Simulation summary

Formula, Space group, System, experimental value, Theory, Remark, Result
GaNi2Ti2(101) surface, "P4/mbm, #127", 9.6 Å film, -, r2SCAN meta-GGA, -, density of states within about 0.2 eV of the Fermi level 0.697 states/eV per atom
V10Ge7, "P-31m, #162", "Ge_i (q = 0) defect, 34-atom cell", -, r2SCAN+SOC, -, density of states within about 0.4 eV of the Fermi level 0.750 states/eV per atom
IrPt2Ni3Al6, P4mm, "neutral Ni vacancy (next to 8 Al), 48-atom cell, from the pure elements", -, r2SCAN meta-GGA, -, defect formation energy 1.04 eV
RbCo2Se2, I4/mmm, -, "ordered moment = 0.59 μB (single crystal, for Co, SQUID-VSM magnetisation)", DFT-LDA, -, density of states within about 0.4 eV of the Fermi level 0.908 states/eV per atom; spin polarisation near the Fermi level 21.94 %; largest spin moment on one atom 0.769 μB
TiGeO4, I-4m2, "(100) surface, 9.3 Å film", -, MACE-MPA-0 (machine-learned potential), -, surface energy 0.84 J/m2
KHO(010) surface, "P2_1/c, #14", 5.9 Å film, -, r2SCAN meta-GGA, -, surface energy 0.38 J/m2
Mg4Au3As, R-3m, -, -, DFT (PBEsol), without LO-TO splitting, top optical phonon 250 cm-1
Au2GaSn2, Cmc21, -, -, HSE06 hybrid DFT, doubtful: it includes the strain energy of another functional's geometry, energy of formation -0.11 eV/atom
Ni7Zn3, C2/m, "(100) surface, 12.4 Å film", -, HSE12s, doubtful: it includes the strain energy of another functional's geometry, surface energy 0.03 J/m2
PdPbBa2O4, "I4/mmm, #139", -, -, MACE-MPA-0 (machine-learned potential), -, energy of formation -1.75 eV/atom
AgScSrSeTe2(110) surface, "Cmcm, #63", 8.1 Å film, -, r2SCAN+D3(BJ)-ATM, -, calculated smallest direct gap 1.571 eV
Pd2LuSi2, "I4/mmm, #139", "Pd_i (q = 0) defect, 25-atom cell", -, HSE06 hybrid DFT, -, density of states within about 0.4 eV of the Fermi level 0.353 states/eV per atom
Pd8MnV2(001) surface, "C2/m, #12", 11.7 Å film, -, DFT-LDA, -, work function 4.38 eV
Sn4TiSe10, -, "v_Se (q = 0) defect (site 5 of 5) in a sheet, 30-atom cell, from the pure elements", -, r2SCAN+rVV10, -, defect formation energy 1.49 eV
GaMnGe, "P4/nmm, #129", "Ni_Ge defect, 1 in 8", -, TASK, -, density of states within about 0.4 eV of the Fermi level 0.407 states/eV per atom; spin polarisation near the Fermi level -29.32 %; net spin moment of the cell 25.76 μB; largest spin moment on one atom 3.388 μB
Ga2Pd5Ba(010) surface, "Immm, #71", 10.6 Å film, -, WC, doubtful, density of states within about 0.2 eV of the Fermi level 0.351 states/eV per atom
GaNiTi4N2, "P-6m2, #187", -, -, r2SCAN meta-GGA, -, lattice constant a 2.967 Å; lattice constant c 12.95 Å; density 5.852 g/cm³; mean distance to the nearest neighbour 2.227 Å; shortest distance between two atoms 2.071 Å
Zn2NbMg(110) surface, "P4/mmm, #123", 8.3 Å film, -, r2SCAN+rVV10, -, work function 4.05 eV
CuLa3N3, "P4/mmm, #123", "v_N (q = 0) defect (next to 1 Cu), 28-atom cell", -, optPBE-vdW, -, density of states within about 0.4 eV of the Fermi level 0.304 states/eV per atom
CdMgRb2F6(110) surface, "Fm-3m, #225", 11.9 Å film, -, HSE06 hybrid DFT, -, mean distance to the nearest neighbour 2.166 Å; distance between the film's outermost nuclei 11.55 Å; shortest distance between two atoms 1.868 Å
Li4K2SbAs, "Pmm2, #25", -, -, AM05, -, volume 25.5 Å³/atom
Ag2Cs3Cl3Br2, "Fmmm, #69", "I_Cl defect (next to 6 Cs), 1 in 9", -, DD-r2SCANH, -, calculated widest gap near the Fermi level 4.873 eV; calculated gap between filled and empty levels 4.873 eV
TiCrIrZn, F-43m, -, -, r2SCAN meta-GGA, -, volume 14.1 Å³/atom
LiCN4H2O, -, "B_C defect in a sheet, 1 in 4", -, HSE06 hybrid DFT, -, calculated widest gap near the Fermi level 3.022 eV; calculated gap between filled and empty levels 1.744 eV; net spin moment of the cell 1 μB; largest spin moment on one atom 0.098 μB
NiTi3S6, "P-31c, #163", "Co_Ni defect, 1 in 4", -, DFT (PBEsol), -, substitution energy -0.08 eV
Ge11SiC4, "Pm, #6", "v_Ge (q = 0) defect (site 5 of 11), 48-atom cell, from the pure elements", -, DFT (PBEsol), doubtful, defect formation energy -0.09 eV
Mo2WS3Te3, "Cm, #8", "2D sheet, 1 layer", -, rVV10, -, mean electron mass 0.66 m_e
AuCu3ZrLi, "R3m, #160", -, -, MS0, -, volume 14.6 Å³/atom
RhRb3F6, "P-1, #2", "Rb_i (q = 0) defect, 30-atom cell", -, DD-RSH-CAM, -, calculated widest gap near the Fermi level 7.558 eV; calculated gap between filled and empty levels 7.558 eV; net spin moment of the cell 1 μB; largest spin moment on one atom 0.797 μB
AGSe (AgGaSe2), "P-4m2, #115", "Al_Ga defect, 1 in 8", -, r2SCAN meta-GGA, -, lattice constant a 3.952 Å; lattice constant c 6.347 Å; mean distance from the doped site to its 4 nearest neighbours 2.414 Å; change in volume per atom -0.076 %
MgBaS2O8, "R-3, #148", -, -, r2SCAN meta-GGA, -, lattice constant a 4.903 Å; lattice constant c 21.96 Å
Mg2Sc3Hf, P4/mmm, "neutral Mg vacancy, 24-atom cell, from the pure elements", -, r2SCAN-L, doubtful: it includes the strain energy of another functional's geometry, defect formation energy 1.91 eV